Calculated properties

r2SCAN run on La2NiAlO6 (R-3, no. 148), no spin finished: lattice constant a = 5.406 Å, lattice constant c = 13.14 Å, density = 6.885 g/cm³, mean distance to the nearest neighbour = 2.021 Å
r2SCAN run on Y8ON (C2, no. 5), -1.5% biaxial strain in the (010) plane finished: lattice constant a = 11.54 Å, lattice constant b = 5.442 Å, lattice constant c = 10.38 Å, density = 4.232 g/cm³, mean distance to the nearest neighbour = 2.188 Å, shortest distance from N to its first shell of neighbours = 2.183 Å
r2SCAN+D3(BJ) run on C2H4O2SSe (Pc, no. 7), at 4.5 GPa finished: lattice constant a = 5.224 Å, lattice constant b = 5.105 Å, lattice constant c = 8.244 Å, density = 2.919 g/cm³, mean distance to the nearest neighbour = 1.279 Å, shortest distance from O to its first shell of neighbours = 1.446 Å [measured: C2H4O2SSe (Pc): a = 5.62, b = 5.429 Å (single crystal, 173 K, single-crystal X-ray diffraction, on the paper's own axes)]
HSE06 run on tetragonal SrSnO3 finished: lattice constant a = 5.674 Å, lattice constant c = 8.215 Å, density = 6.387 g/cm³, mean distance to the nearest neighbour = 2.159 Å, shortest distance from O to its first shell of neighbours = 2.049 Å, longest distance from O to its first shell of neighbours = 2.054 Å [measured: SrSnO3 (perovskite, Pnma): density 6.434 g/cm³ (from unit-cell volume)]